First-principles data

| crystal | space group | system | functional | remark | result | experimental value |
|---|---|---|---|---|---|---|
| LaHg2 | P6/mmm | - | DFT-r2SCAN | - | density of states within about 0.2 eV of the Fermi energy 0.655 states/eV per atom; mean Fermi velocity ⟨v_F⟩ 5.775 10⁵ m/s | - |
| Ti2MoIr | Fm-3m | on the lattice of Ti2MoAl | PET-OMAD-S (machine-learned potential) | - | lowest zone-center optical phonon frequency (negative if imaginary) 166.3 1/cm | - |
| ordered BaZr0.5Ti0.5O3 | P4/mmm | - | PBE0 | - | computed E_g (direct) 4.462 eV | - |
| HTaV | Cm | - | DFT-PBEsol | - | d_min(H–first shell) 1.772 angstrom; d_max from H to its first coordination shell 1.943 angstrom | - |
| Sb2Te3 | - | 2D slab, isotropic in-plane strain of +1% | DFT (LDA) | - | mean NN distance 3.007 angstrom; thickness between the outermost atoms 7.246 angstrom; d_min(Te–first shell) 2.976 angstrom; d_max from Te to its first coordination shell 3.130 angstrom | - |
| CGe2Sn3 | I-4m2 | - | DFT-PBE | - | volume 25.0 A^3/atom | - |
| RuCoSnAl | P4mm | - | DFT-PBE | - | ΔE_f -0.25 eV atom⁻¹ | - |
| Li2PbSn | Fm-3m | under +3% shear between [110] and [001] | MACE-MPA-0 (machine-learned potential) | without LO-TO splitting | ω_max(Γ) 264 1/cm | - |
| CoMnNi3Pd3 | P4mm | -1% uniaxial strain parallel to [001] | DFT-PBE | - | net magnetic moment μ 1.05 μ_B/atom | - |
| N8Si5Zr | I-4 | - | PET-OMat-S (machine-learned potential) | without LO-TO splitting | ω_max(Γ) 940 1/cm | - |
| CuPt-ordered CuGaS2 | - | - | RPBE | - | density of states within about 0.2 eV of the Fermi energy 0.140 states/eV per atom | - |
| 2H-GaP | - | (0001) plane strained biaxially by +1.5% | GFN1-xTB (tight binding) | - | volume 23.1 A^3/atom | unstrained GaP (F-43m): volume = 20.24 Å³/atom (diffraction) |
| A15 SiV3 | Pm-3n | under 4 GPa pressure | DFT-r2SCAN | - | density of states within about 0.2 eV of the Fermi energy 1.431 states/eV per atom | - |
| GeMo3Ta3Zn | R3 | ε = +2.4% along [0001], all other strain components zero | PET-OMAD-S (machine-learned potential) | - | total energy per atom referenced to zero strain 8.292 meV atom⁻¹; uniaxial stress σ (positive in tension) 6.933 GPa | - |
| SnGe3S2Se2 | Pm | +0.8% biaxial strain in the (001) plane | HSE06@PBE | - | computed E_g (direct) 1.577 eV | - |
| cubic perovskite MoO3Pb | - | - | DFT-PBEsol | without LO-TO splitting | ω_max(Γ) 583 1/cm | - |